Simulation summary

Crystal; Symmetry; System; experiment; Functional; Remark; Result
Y₂IrRh; Fm3̄m; -; -; rMS-RPBEl; -; energy of formation -0.8 eV per atom
Ba₂Cu₂Cd₂S₅; C2/m; +2% uniaxial strain along [001], other dimensions held; unstrained Ba2Cu2Cd2S5 (C2/m): band gap 2.21 eV (UV-vis diffuse reflectance); DFT-HSE06; -; calculated smallest direct gap 2.145 eV
YIn3GaN5; R3m; -; -; SOGGA; -; volume 15 Å³ per atom
Mg₄SnS₄Te; R3m; on the lattice of Cd4SnS4Te; -; DFT-HSE06; -; calculated band gap 1.4 eV
GaAlBP₃; P3m1; -; -; DFT-HSE06; -; calculated smallest direct gap 1.937 eV
SiGe₅P₆; Cm; -; -; r²SCAN+D3(BJ); -; volume 21 Å³ per atom
PtCo₂Pd; P4mm; on the lattice of FeCo2Pd; -; HLE17; -; net moment 1.0 μB per atom
Ti3GaB4; Pmmm; -; -; DFT-HSE06; -; calculated band gap 0.0 eV
Al2HfN2; C2/m; -; -; HSE06+D3(BJ); -; calculated band gap 0.0 eV
CsSnGaF₆; P1; -1.2% uniaxial strain along [001]; -; DFT-HSE06; doubtful: this method may have relaxed the cell to another structure than the given one; lowest optical phonon at the zone centre (negative if imaginary) 16.54 cm⁻¹
Au₂Si; Cmcm; -; -; TM; doubtful: it relaxed to a cell whose proportions differ from the given one's by over 8%; volume 18 Å³ per atom
TaAu₄; I4/m; -; -; DFT-PBEsol; -; lowest optical phonon at the zone centre (negative if imaginary) 81.24 cm⁻¹